Simulation summary

Within LDA, tetragonal Ba2 O6 Sn1 Ti1 [P4/mmm] (-0.75% (001) biaxial strain) is found to have a volume per atom of 13 Å³ per atom.

cubic GaN (at 6 GPa) was studied in GW (G₀W₀@PBE), where its theoretical lowest direct band-gap energy E_dir equals 2.984 eV. In the lab, GaN (zincblende, F-43m) at ambient pressure shows a band gap of 3.3 eV (0 K).

tetragonal Hf1 O4 Zr1 [P-4m2] was studied in rev-vdW-DF2 (remark: without LO-TO splitting), where its highest optical phonon frequency at Γ equals 665 1/cm.

Sc2CS [P3m1] (-2.25% biaxial strain in the (0001) plane) was studied in PET-OMat-S (machine-learned potential), where its energy difference ΔE with respect to the unstrained lattice equals 7.128 meV atom⁻¹ and its mean in-plane stress (negative in compression) equals -2.587 GPa.

cubic F6 Ge1 K1 Na1 [F-43m] was studied in PET-MAD-S 1.6 (machine-learned potential) (remark: without LO-TO splitting), where its highest optical phonon frequency at Γ equals 622 1/cm.

Within PBE+U, triclinic Gd1 Na1 O6 Si2 [P-1] is found to have a unit-cell parameter a of 5.572 Å, a unit-cell parameter b of 9.526 Å and a unit-cell parameter c of 9.864 Å.

Within PBE, monoclinic Au7 In1 O4 [C2/m] (+2% (100) biaxial strain) is found to have a volume per atom of 20 Å³ per atom.

Within Tersoff (force field), tetragonal Ge1 Si2 [I-4m2] (ε_[001] = -2%, uniaxial) is found to have an energy difference ΔE with respect to the unstrained lattice of 2.649 meV atom⁻¹ and a uniaxial tensile stress (negative in compression) of -2.006 GPa.

ZrCu2Al [Fm-3m] (on the lattice of ZrCu2Cd) was studied in PBE, where its avg. NN distance rNN equals 2.773 Å and its mean distance d_avg of the 8 nearest atoms from the Al site equals 2.773 Å.

Within PBE+D3(BJ), monoclinic Br3 Cl3 Ru2 [Pm] (-0.5% (001) biaxial strain) is found to have a volume per atom of 24 Å³ per atom.

PbAl2ZrO6 [R32] was studied in PBEsol, where its volume per atom equals 10 Å³ per atom.

Within PET-OMat-S (machine-learned potential), orthorhombic Co2 Ni1 Pt1 [Pmmm] is found to have a minimum optical phonon frequency ω_min at the Γ point (imaginary modes negative) of 113.0 1/cm.

Within PET-OMAD-S (machine-learned potential), monoclinic Cr1 O6 W1 [P2_1] (sheared by +1.8% between the [001] and [100] axes) is found to have an energy difference ΔE with respect to the unstrained lattice of 0.694 meV atom⁻¹ and a shear stress τ of 0.927 GPa.

Within PBE, trigonal Hg3 Se1 Te2 [P3m1] is found to have a volume per atom of 35 Å³ per atom.

Within PBEsol, TaNb3CN3 [Pmm2] (-0.5% uniaxial strain along [001]) is found to have a unit-cell parameter a of 2.855 Å, a unit-cell parameter b of 2.965 Å, a unit-cell parameter c of 10.17 Å, a ρ of 9.912 g/cm3, an avg. NN distance rNN of 2.207 Å and a minimum distance from N to its nearest neighbors of 2.195 Å.

alpha-SnSe was studied in rev-vdW-DF2, where its volume per atom equals 27 Å³ per atom. Measurements on SnSe (Fm-3m) find a volume of 27.27 Å³/atom (diffraction).